Simulation summary

We ran vdW-DF2 on A15 Mo₃Ga [Pm3̄n] (remark: doubtful: it includes the strain energy of another functional's geometry) and found that its ΔH_f is 0.1 eV per atom. In the lab, Mo3Ga (Pm-3n) shows a formation enthalpy of -66.4 kJ/mol (powder, high-temperature direct synthesis calorimetry).
When YIn₄As₅ [I4̄m2] is calculated with DFT-LDA (remark: doubtful: the gap is so narrow that the bands may be crossed or inverted), the calculated bandgap is 0.0 eV.
When CaRhP [P6̄m2] is calculated with DFT (r2SCAN), the volume per atom is 19 Å³ per atom.
When Na₂Li₂ZrO₄ [C2/m] is calculated with hybrid DFT (HSE06), the calculated direct band gap is 5.066 eV.
We ran AM05 on BaCuP [P6̄m2] (remark: without LO-TO splitting) and found that its highest optical phonon frequency at Γ is 261 cm⁻¹.
When Cd₂Zn₂SeS₃ [C2] is calculated with TASK, the electron effective mass m* is 0.20 m₀.
When LaZrCu₂Ga₂ [P6̄m2] is calculated with BEEF-vdW, the DOS within ~0.2 eV of E_F is 0.977 states/eV per atom.
When Ba₂H₂BrCl₃ [Pm] is calculated with HSE06+BSE, the ground-state direct-exciton binding energy is 0.883 eV and the n_BSE(589 nm) is 1.929.
We ran rSCAN on Hf4GaGeC2 [P-6m2] and found that its DOS within ~0.2 eV of E_F is 0.323 states/eV per atom.
When Ca₂Pt₃Ag [R3̄m] is calculated with DFT (r2SCAN), the resistivity ρ at 300 K is 21 μΩ cm.
We ran hybrid DFT (HSE06) on 2H-Ag (ε_biax = +1% in the (112̄0) plane) (remark: without LO-TO splitting) and found that its highest optical phonon frequency at Γ is 154 cm⁻¹.
We ran DFT-LDA on Zr₄C₂SSe [P6̄m2] and found that its DOS within ~0.2 eV of E_F is 0.198 states/eV per atom.
We ran HSE06+D3(BJ) on Ga4Al4TeSe7 [P3m1] (+2% uniaxial strain along [11-20]) and found that its volume per atom is 25 Å³ per atom.
We ran hybrid DFT (HSE06) on CaInSeS [R3m] (on the lattice of CaYSeS) and found that its DOS within ~0.2 eV of E_F is 0.560 states/eV per atom and its average Fermi velocity is 2.809 10⁵ m/s.
When Ta₂Rh [I4/mcm] (in the Ta₂Co lattice) is calculated with HSEsol, the calculated bandgap is 0.0 eV.
When SrCuSn [P63/mmc] is calculated with DFT (PBEsol), the single-crystal elastic constant C33 is 43.69 GPa, the single-crystal elastic constant C44 is 25.31 GPa, the directionally averaged bare plasma frequency is 4.348 eV, the basal-plane Drude plasma energy ħω_p is 5.178 eV, the unscreened plasma frequency along c is 1.755 eV and the product of resistivity and electron mean free path, averaged over directions is 13.37 10⁻¹⁶ Ω m².